Formula & Symmetry & Case & Functional & Remark & Result & observed \\
\hline
(001) Pt$_{2}$Th surface & I4/mmm & film 14.3 angstroms in thickness & r²SCAN & - & E$_{surf}$ 1.17 J/m^2 & - \\
(11$\bar{2}$0) Bi$_{2}$CaLi$_{2}$Na$_{2}$ surface & R$\bar{3}$m & film 7.4 angstroms in thickness & HSE12 & - & ionization energy 4.17 eV & - \\
(001) Ti$_{2}$TaO$_{6}$ surface & P4$_{2}$/mnm & film 8.9 angstroms in thickness & r²SCAN & - & average distance from each atom to its closest neighbor 1.897 Å; geometric slab thickness excluding atomic radii 7.463 Å; shortest interatomic distance 1.874 Å & - \\
(10$\bar{1}$1) Cr$_{7}$Mo$_{6}$ surface & R$\bar{3}$m & film 12.3 angstroms in thickness & PBEsol & - & E$_{surf}$ 3.39 J/m^2 & - \\
Ir$_{5}$Mn & - & (010)-oriented slab, thickness t ≈ 11 Å & HSE06 & - & DOS within ~0.2 eV of E$_{F}$ 0.719 states/eV per atom; spin polarisation near the Fermi level 23.83 %; largest local spin magnetic moment μ$_{spin}$ 3.804 Bohr magnetons & - \\
V$_{2}$Ti & P6$_{3}$/mmc & - & SOGGA & - & DOS within ~0.4 eV of E$_{F}$ 1.904 states/eV per atom & - \\
Ga$_{3}$In$_{3}$PAs$_{5}$ & Pm & zinc replacing indium (next to 2 As and 2 P), substitution level 1/6 & HSE06 & doubtful: it includes the strain energy of another functional's geometry & ΔE$_{sub}$ 0.86 eV & - \\
cubic indium germanate & - & rhenium replacing indium, substitution level 1/8 & HSE06 & - & calculated E$_{gap}$ (HOMO-LUMO) 0.721 eV; net spin magnetic moment per cell 0.000 Bohr magnetons; largest local spin magnetic moment μ$_{spin}$ 0.002 Bohr magnetons & - \\
CePdGa6 & P4/mmm & - & PBEsol & - & length of lattice vector a 4.317 Å & a = 4.345, c = 7.917 Å (layered tetragonal, single crystal X-ray diffraction) \\
potassium tetrabromoplatinate(II) & P4/mmm & selenium replacing bromine, substitution level 1/16 & r2SCANh & doubtful: the result may have an error that comes from the set-up or the analysis & largest local spin magnetic moment μ$_{spin}$ 0.390 Bohr magnetons & - \\
(311) body-centered cubic tantalum surface & - & film 3.5 angstroms in thickness & HSE06 & - & calculated band gap E$_{g}$ 0.00 eV & bulk Ta (Im-3m): band gap = 0 eV (a metal, no gap) \\
MgCd2Zn2Se5 & R3m & (11-20) surface, 8.3 Å film & HSE03 & - & calculated band gap E$_{g}$ 2.46 eV & - \\
LuScCl4Br2 & C2 & - & rev-vdW-DF2 & - & atomic volume 28.5 Å3/atom & - \\
WTa$_{4}$C$_{2}$N$_{3}$ & P3m1 & neutral vacancy on the tantalum sublattice (site 2 of 4), relative to the pure elements, supercell of 40 atoms & r2SCAN+SOC & - & energy of formation 4.02 eV & - \\
PdGeSe3 & C2/m & Ga substituting for Ge, 1 in 6 & r²SCAN & doubtful: it includes the strain energy of another functional's geometry & ΔE$_{sub}$ -0.10 eV & - \\
CdY$_{2}$Ge$_{2}$ & P4/mbm & mercury replacing cadmium, substitution level 1/6 & HSE06 & - & DOS within ~0.4 eV of E$_{F}$ 0.239 states/eV per atom & - \\
Ga$_{2}$AgAsSeS & C222$_{1}$ & - & r²SCAN & - & average electron effective mass 0.09 m_e & - \\
SnAlV$_{6}$ & Pm$\bar{3}$ & cadmium replacing aluminum, substitution level 1/4 & r2SCAN+SOC & doubtful: it includes the strain energy of another functional's geometry & ΔE$_{sub}$ 1.59 eV & - \\
MoW$_{2}$HfSi$_{7}$As & Amm2 & intermediate pair configuration & r²SCAN & doubtful: the reference from which the result counts may be unsound & binding energy E$_{b}$ of the defect pair (negative for attraction) 0.053 eV & - \\
Ti$_{5}$Ge$_{3}$ & P$\bar{3}$1m & tin replacing germanium, substitution level 1/18 & LDA & - & DOS within ~0.4 eV of E$_{F}$ 0.781 states/eV per atom & - \\
LiNa$_{4}$I$_{5}$ & R$\bar{3}$m & neutral vacancy on the iodine sublattice (site 2 of 3), relative to the pure elements, supercell of 30 atoms & MACE-MPA-0 (machine-learned potential) & - & energy of formation 2.73 eV & - \\
SiAsS & - & neutral As-on-S antisite in a sheet, 36-atom cell & HSE06 & - & calculated max. energy gap near E$_{F}$ 1.412 eV; calculated E$_{gap}$ (HOMO-LUMO) 1.412 eV; net spin magnetic moment per cell 1 Bohr magnetons; largest local spin magnetic moment μ$_{spin}$ 0.371 Bohr magnetons & - \\
In$_{6}$Ti$_{5}$ & Immm & - & WC & - & DOS within ~0.4 eV of E$_{F}$ 0.901 states/eV per atom & - \\
(11$\bar{2}$0) Ti$_{2}$MgC surface & R3m & film 4.6 angstroms in thickness & HSE06 & doubtful: it includes the strain energy of another functional's geometry & E$_{surf}$ 2.20 J/m^2 & - \\